Simulation summary

When Sn4PbTe5 [I4] is calculated with DFT (r2SCAN), the formation energy is -0.31 eV per atom.
We ran DFT (r2SCAN) on InGa3Sb2As2 [Pm] and found that its formation energy is -0.28 eV per atom.
When ZrS [P-62m] is calculated with revTPSS (remark: doubtful: it includes the strain energy of another functional's geometry), the formation energy is -1.45 eV per atom.
We ran hybrid DFT (HSE06) on HfTa2W3 [P-3m1] (remark: doubtful: it includes the strain energy of another functional's geometry) and found that its formation energy is 0.09 eV per atom.
When Na2TlPO4 [I-42m] is calculated with SevenNet-l3i5+D3(BJ) (machine-learned potential), the formation energy is -2.02 eV per atom.
When CaPd2Pt2Ag [Imm2] is calculated with DFT (PBEsol), the formation energy is -0.43 eV per atom.
We ran DFT (r2SCAN) on Na2Be2PAs [P-6m2] and found that its formation energy is -0.56 eV per atom.
We ran vdW-DF3-opt1 on CsCdP [P6_3/mmc] and found that its formation energy is -0.39 eV per atom.
When Au2In2SnSb [R3m] is calculated with AM05 (remark: doubtful: it includes the strain energy of another functional's geometry), the formation energy is -0.14 eV per atom.
When InGa2Zn [Pmmm] is calculated with hybrid DFT (HSE06) (remark: doubtful: it includes the strain energy of another functional's geometry), the formation energy is 0.08 eV per atom.
We ran optB88-vdW on TiGeAs [I4mm] and found that its formation energy is -0.39 eV per atom.
We ran DFT (PBEsol) on Ba2SrCaSe4 [Cmmm] and found that its formation energy is -1.99 eV per atom.
We ran DFT-LDA on LaInS2 [R-3m] and found that its formation energy is -1.47 eV per atom.
We ran MACE-MPA-0 (machine-learned potential) on Li3NbO4 [I4/mmm] and found that its formation energy is -2.45 eV per atom.
We ran optB88-vdW on InGa3SbAs3 [Pm] (remark: doubtful: it includes the strain energy of another functional's geometry) and found that its formation energy is -0.22 eV per atom.
We ran optB86b-vdW on Sc3InS [Pm-3m] and found that its formation energy is -0.98 eV per atom.
When CaNiCuSi2 [I-4m2] is calculated with DFT-LDA, the formation energy is -0.59 eV per atom.
We ran DFT-LDA on Co2SiGe2 [P-3m1] and found that its formation energy is -0.23 eV per atom.
When CaPtFeSi2 [I-4m2] is calculated with hybrid DFT (HSE06), the formation energy is -0.53 eV per atom.
When Ti8Al2BiSb [P-1] is calculated with AM05 (remark: doubtful: it includes the strain energy of another functional's geometry), the formation energy is -0.30 eV per atom.
We ran SCAN on MgTiCuZn [F-43m] (remark: doubtful: it includes the strain energy of another functional's geometry) and found that its formation energy is -0.19 eV per atom.
We ran DFT (PBEsol) on ZnSnBi2 [R3m] and found that its formation energy is 0.11 eV per atom.
We ran PET-OMat-S (machine-learned potential) on Cu2GeSe3 [P31m] and found that its formation energy is -0.19 eV per atom. When Cu2GeSe3 (Cc) is measured, the formation enthalpy is -173.9 kJ/mol (powder, 298 K, EMF with a solid Cu+ electrolyte).
When In2Y6Ga3Si [I4mm] is calculated with hybrid DFT (HSE06), the formation energy is -0.60 eV per atom.